Calculated properties

At the DFT (LDA) level, RbTiBr3 in P63/mmc shows an E_form of -1.76 eV per atom.

At the DD-RSH-CAM level, cubic CaZrO3 shows a theoretical band gap Eg of 6.27 eV.

According to PET-OMAD-S (machine-learned potential), YScTl2Se4 in P2/m (remark: without LO-TO splitting) has a top zone-centre optical mode of 232 1/cm.

According to DFT-PBEsol, L12 FePt3 in Pm-3m (at 5 GPa) (remark: not the ground state) has a magnetization M of 1.07 μ_B/atom. Measurements on FePt3 (disordered, Fm-3m) at ambient pressure find a saturation moment per atom of 1 μB (disordered by plastic deformation, 24.9 at.% Fe).

At the revTPSS level, Y2SO6 in I-42m (remark: doubtful) shows a hole eff. mass (directional harmonic avg.) of 2.635 m_0.

According to OFR2, B2 MnPd in Pm-3m (remark: not the ground state) has a V/N of 14.6 Å3/atom. Experiment gives MnPd (Pm-3m) a volume of 15.63 Å³/atom (diffraction).

At the DFT-HSE06 level, Li2InBS4 in I-4 shows an E_form of -0.94 eV per atom.

According to DFT-PBEsol, Mg3Y3PtAuAl in P-6 has an E_form of -0.65 eV per atom.

According to DFT-PBEsol, RbScSSe in R3m has an E_form of -1.68 eV per atom.

According to MACE-MPA-0 (machine-learned potential), CuRh2Se4 in Fd-3m has a V/N of 20.2 Å3/atom.

According to DFT (LDA), Co3Al2 in P4/mmm (+1.5% biaxial strain in the (001) plane, other dimensions held) has a theoretical band gap Eg of 0.00 eV.

According to DFT-PBEsol, K2TeCl4Br2 in I4/mmm has a V/N of 30.2 Å3/atom.

At the MACE-MPA-0 (machine-learned potential) level, Ca3Co2O6 in R-3c shows a V/N of 11.7 Å3/atom.

At the PET-MAD-S 1.6 (machine-learned potential) level, ZnSnCl6 in R-3 (remark: without LO-TO splitting) shows a top zone-centre optical mode of 306 1/cm.

At the DFT-r2SCAN level, CaIn2Sb in P4/mmm (on the lattice of CaIn2Bi) shows a theoretical band gap Eg of 0.00 eV.

According to DFT-HSE06, Sr2FeCuO4 in C2/m (at 3 GPa) has a longest O–neighbour distance in the first coordination sphere of 1.864 Å and a volume change of -4.593 %.

At the DFT-r2SCAN level, Y3InN2 in P6_3/mmc shows a DOS within ~0.4 eV of EF of 0.317 states/eV per atom.

At the DFT-HSE06 level, ordered PbSn2Se2.5Te0.5 in P3m1 shows a theoretical minimum direct band gap of 0.376 eV.

At the PET-OMat-S (machine-learned potential) level, Ti3FeTe6 in R-3 shows a modulus of rigidity (Hill average) of 33.28 GPa, an E_Hill of 80.52 GPa, a C11 of 82.96 GPa, a C12 of 23.03 GPa, a C13 of 29.69 GPa and a C33 of 85.85 GPa.

At the DFT-HSE06 level, Ti2Fe3Al in P4/mmm (+3% uniaxial strain along [001]) shows a DOS within ~0.2 eV of EF of 0.338 states/eV per atom.

According to TASK, ordered Ge0.25Si0.75 in Pmmn has a theoretical band gap Eg of 0.99 eV.

According to HSE06+D3, C5H5NO in P4_12_12 has a V/N of 9.3 Å3/atom. Experiment gives it a volume of 9.10 Å³/atom (295 K, diffraction).

At the TPSSh level, ordered Cu2ZnSn0.5Ge0.5Se4 in C2 shows a theoretical band gap Eg of 0.71 eV.

According to PBEsol+DMFT, FeCo2Ni5 in Cmmm has a highest long-lived on-site d-electron moment in the paramagnetic (PM) phase of 2.250 μB and a largest instantaneous d-shell magnetic moment of 2.601 μB.